DFT results

[r²SCAN] Ti2AlN (P63/mmc): atomic volume = 13 Å³/atom
[r2SCAN+rVV10] monoclinic Pb2PdBr6 (P21/c, #14): atomic volume = 29 Å³/atom
[r²SCAN] orthorhombic CsPt3Tl (Pmmn, #59): atomic volume = 27 Å³/atom
[r2SCAN+U] V2Si3O11 (R3m): atomic volume = 18 Å³/atom
[r2SCAN+rVV10] trigonal magnesium indium sulfide (P3m1, #156): atomic volume = 24 Å³/atom; vs lab value: MgIn2S4 (Fd-3m): volume 21.80 Å³/atom (diffraction)
[r²SCAN] orthorhombic Ce2Co2Zn (Cmce, #64): atomic volume = 18 Å³/atom
[r²SCAN] orthorhombic Cs2RhH5 (Cmcm, #63): atomic volume = 23 Å³/atom
[r2SCAN+rVV10] orthorhombic Na2PdS2 (Cmc21, #36): atomic volume = 20 Å³/atom
[r²SCAN] orthorhombic ZrCu2Be2Al (Cmmm, #65): atomic volume = 13 Å³/atom
[r2SCAN+rVV10] tetragonal HfNTe (P4/nmm, #129): atomic volume = 22 Å³/atom
[GGA-PBE] tetragonal Na2CoH5 (P4/mmm, #123): atomic volume = 11 Å³/atom
[r2SCAN+rVV10] tetragonal Li2SnTeI2 (I4/mmm, #139): atomic volume = 29 Å³/atom